Calculated properties

Formula, Space group, Case, Theory, Remark, Mean atomic volume [Å3/atom], observed
α-CF4, C2/c, at 6 GPa, r2SCAN+D3(BJ), -, 9.6, CF4 (C2/c) at ambient pressure: volume 13.28 Å³/atom (diffraction)
PbTe₂, "I4/mcm, no. 140", -, DFT (LDA), -, 31.9, -
In₃B₃N₄P₂, "Amm2, no. 38", -, r2SCAN+D3(BJ), -, 15.4, -
alpha-Mn₂O₃, "Ia-3, no. 206", -, vdW-DF-C09, -, 10.4, volume 10.48 Å³/atom (diffraction)
CoCeSb₂, "P4/nmm, no. 129", FM configuration, DFT-PBEsol, -, 21.8, -
GeSi₅, "P-3m1, no. 164", -, CHGNet 0.3.0 (machine-learned potential), -, 20.9, -
TaAg₂LiSe₄, "I-4, no. 82", -3% strain applied along the [100] axis, DFT-PBEsol, -, 25.0, -
Fe2InS2, I4/mmm, -, MS-PBEl, -, 17.2, -
C16H12N8Se2, P-1, at 4.5 GPa, PET-MAD-S 1.6+D3(BJ) (machine-learned potential), -, 8.7, -
ordered WS₀.₅Se₁.₅, "Imm2, no. 44", -, GFN1-xTB (tight binding), -, 18.4, -
CsNa2AgO2, I4/mmm, -, MS0, -, 19.2, -
MnCuSrGe₂, "I-4m2, no. 119", +2% strain applied along the [001] axis, MACE-MPA-0 (machine-learned potential), -, 19.7, -
CO2-III, Cmce, -2.4% uniaxial strain along [100], PBEsol+D3, -, 13.2, "unstrained CO2 (Pa-3): volume 14.82 Å³/atom (150 K, diffraction)"
Fe₅Si, "P-3m1, no. 164", (0001) plane strained biaxially by -1%, r2SCAN+rVV10, doubtful, 11.2, -
V₆Hf₂SiGe₃, "C2, no. 5", -, DFT-r2SCAN, -, 15.1, -
TaY₂N₃O, "Immm, no. 71", -, DFT-PBEsol, -, 13.4, -
ordered Al₀.₅Ga₀.₅Te, "Cm, no. 8", (001) plane strained biaxially by -1.5%, rVV10, -, 31.3, -
CuScCaS₃, "Cmcm, no. 63", -, DFT-r2SCAN, -, 19.0, -
ordered Sc₂Te₀.₅Se₂.₅, "C2, no. 5", +2.4% strain applied along the [100] axis, PET-OMat-S (machine-learned potential), -, 25.8, -
Ir₃NiMn₄, "I4/mmm, no. 139", -, DFT (LDA), -, 12.6, -
Pd₂Pt₃Fe₂, "C2/m, no. 12", FM configuration, AM05, -, 13.9, -
YZnAsO, P4/nmm, -, DFT-r2SCAN, -, 17.2, -
Nb4Ru5Al, P4/mmm, -, DFT-PBEsol, -, 15.0, -
Ti3Co5, Cmmm, -, EAM (force field), doubtful: it relaxed to a cell whose proportions differ from the given one's by over 8%, 13.4, -